Crystal & Space group & Case & Theory & Result & lab value \\
\hline
CaNiPN & P4/nmm & - & OFR2 & mean density of states in a window of roughly ±0.2 eV centred on E$_F$ 0.393 states/eV per atom & - \\
Ga$_3$NiMg$_2$ & Pmm2, No. 25 & - & DFT-PBEsol & mean density of states in a window of roughly ±0.2 eV centred on E$_F$ 0.344 states/eV per atom & - \\
SrMgScPt2 & I-4m2 & on the lattice of SrMgTiPt2 & r²SCAN+rVV10 & mean density of states in a window of roughly ±0.2 eV centred on E$_F$ 0.435 states/eV per atom & - \\
Heusler AlCo$_2$Nb & - & - & DFT (LDA) & mean density of states in a window of roughly ±0.2 eV centred on E$_F$ 0.729 states/eV per atom; Fermi velocity averaged over the Fermi surface 2.256 10⁵ m/s; spin polarization around the Fermi energy 2.96 %; maximum spin magnetic moment on a single atom 0.851 μ_B & ordered moment 0.67 μB (for Co) \\
SrRhGa3 & I4mm & - & DFT-PBEsol & mean density of states in a window of roughly ±0.2 eV centred on E$_F$ 0.526 states/eV per atom; VRH shear modulus G 29.42 GPa; E$_{Hill}$ 77.94 GPa; elastic stiffness c11 112.1 GPa; elastic stiffness c12 34.84 GPa; elastic stiffness c13 65.69 GPa & - \\
Ge2Sn5Si & Cmm2 & -3% biaxial strain in the (001) plane & DFT (LDA) & mean density of states in a window of roughly ±0.2 eV centred on E$_F$ 0.120 states/eV per atom & - \\
RhCaAs & P-6m2, No. 187 & - & PBEsol+SOC & mean density of states in a window of roughly ±0.2 eV centred on E$_F$ 0.759 states/eV per atom; Fermi velocity averaged over the Fermi surface 4.492 10⁵ m/s & - \\
Cu$_2$NiFe & P4mm, No. 99 & - & r²SCAN+rVV10 & mean density of states in a window of roughly ±0.2 eV centred on E$_F$ 0.523 states/eV per atom; Fermi velocity averaged over the Fermi surface 5.061 10⁵ m/s; spin polarization around the Fermi energy -48.72 %; maximum spin magnetic moment on a single atom 2.961 μ_B & - \\
TiAl3-type Pd3In & I4/mmm & - & vdW-DF3-opt2 & mean density of states in a window of roughly ±0.2 eV centred on E$_F$ 0.416 states/eV per atom; Fermi velocity averaged over the Fermi surface 6.324 10⁵ m/s & - \\
InNbCu4 & F-43m & - & WC & mean density of states in a window of roughly ±0.2 eV centred on E$_F$ 0.713 states/eV per atom; spin polarization around the Fermi energy 52.71 %; maximum spin magnetic moment on a single atom 1.009 μ_B & - \\
IrB & P-6m2 & - & optB88-vdW & mean density of states in a window of roughly ±0.2 eV centred on E$_F$ 0.424 states/eV per atom; Fermi velocity averaged over the Fermi surface 4.133 10⁵ m/s & - \\
Cu4MnSe4 & I-42m & at 8 GPa & N12 & mean density of states in a window of roughly ±0.2 eV centred on E$_F$ 0.330 states/eV per atom; spin polarization around the Fermi energy 99.92 %; maximum spin magnetic moment on a single atom 2.883 μ_B & - \\